DFT results

When trigonal NbSnS4 (niobium tin sulfide) (P-3m1) is calculated with optB88-vdW, the heat of formation is -0.80 eV/atom.
We ran PBE on tetragonal B5PSc (P4mm) and found that its heat of formation is 0.04 eV/atom.
We ran MS2 on trigonal ordered Sn0.0625Ge0.5625Si0.375 (P3m1) (remark: doubtful: it includes the strain energy of another functional's geometry) and found that its heat of formation is 0.07 eV/atom.
When Au2Cu2InSn (I4mm) is calculated with r2SCAN, the heat of formation is -0.11 eV/atom.
When monoclinic TiTaNbN3 (titanium tantalum niobium nitride) (C2/c) is calculated with PET-MAD-S 1.6 (machine-learned potential), the heat of formation is -1.42 eV/atom.
When orthorhombic Fe4Ni intermetallic (Fmmm) is calculated with WC (remark: doubtful: it includes the strain energy of another functional's geometry), the heat of formation is 0.01 eV/atom.
We ran r2SCAN on orthorhombic MnFeCo2Ni4 intermetallic (Pmm2) (remark: doubtful: it includes the strain energy of another functional's geometry) and found that its heat of formation is -0.09 eV/atom.
We ran MACE-MPA-0 (machine-learned potential) on triclinic In2AlGaSe6 (indium aluminum gallium selenide) (P1) and found that its heat of formation is -0.63 eV/atom.
We ran r2SCAN+rVV10 on In4Ga2P3Sb3 (P3m1) (remark: doubtful: it includes the strain energy of another functional's geometry) and found that its heat of formation is -0.25 eV/atom.
We ran PET-MAD-S 1.6+D3(BJ) (machine-learned potential) on In3GaSe4 (Pm) and found that its heat of formation is -0.66 eV/atom.
When trigonal ordered WSe0.5Te1.5 (P-3m1) (ordered, space group P-3m1, 5% unlike pairs) is calculated with PET-OMat-S+D3(BJ) (machine-learned potential), the heat of formation is -0.18 eV/atom.
When HfPtSi (F-43m) is calculated with r2SCAN, the heat of formation is -1.13 eV/atom.
When CaLi9Co2 (P6/mmm) is calculated with MACE-MPA-0 (machine-learned potential), the heat of formation is 0.22 eV/atom.
As measured, MoB2 (phase not stated) has a formation enthalpy of -23 kcal/mol, or -0.332 eV/atom (298 K). We ran PBEsol on hexagonal MoB2 (molybdenum boride) (P6_3/mmc) and found that its heat of formation is -0.49 eV/atom.
We ran PBE on cubic BaCaTi2O6 (barium calcium titanium oxide) (Fm-3m) and found that its heat of formation is -3.07 eV/atom.
When monoclinic SnMoTe4 (tin molybdenum telluride) (P2/m) is calculated with LDA (remark: doubtful: it includes the strain energy of another functional's geometry), the heat of formation is -0.08 eV/atom.
We ran LDA on orthorhombic As3Ga5N2 (Imm2) (remark: doubtful: it includes the strain energy of another functional's geometry) and found that its heat of formation is -0.25 eV/atom.
When CoAg3Cu2Sn6 (P-3m1) is calculated with r2SCAN (remark: doubtful: it includes the strain energy of another functional's geometry), the heat of formation is 0.09 eV/atom.
In the lab, CSi (cubic, beta, F-43m) shows a formation enthalpy of -65.3 kJ/mol (298.15 K). We ran PET-OMat-S (machine-learned potential) on hexagonal CSi (P-6m2) and found that its heat of formation is 1.05 eV/atom.
We ran PBE+U on monoclinic Li3MnFe2O6 (lithium manganese iron oxide) (C2/m) and found that its heat of formation is -2.02 eV/atom.
Measurements on RuTi (Pm-3m) find a formation enthalpy of -154 kJ/mol, or -0.798 eV per atom (by calorimetry). When B2 RuTi (Pm-3m) is calculated with r2SCAN, the heat of formation is -0.85 eV/atom.
When monoclinic Al2As3Ga2Sb (Pm) is calculated with PET-OMAD-S (machine-learned potential), the heat of formation is -0.30 eV/atom.
We ran PBE+D3(BJ) on hexagonal Cl2NbP2Sc (P-6m2) and found that its heat of formation is -0.54 eV/atom.
When NbZr2O6 (I4/mmm) is calculated with PBEsol, the heat of formation is -3.16 eV/atom.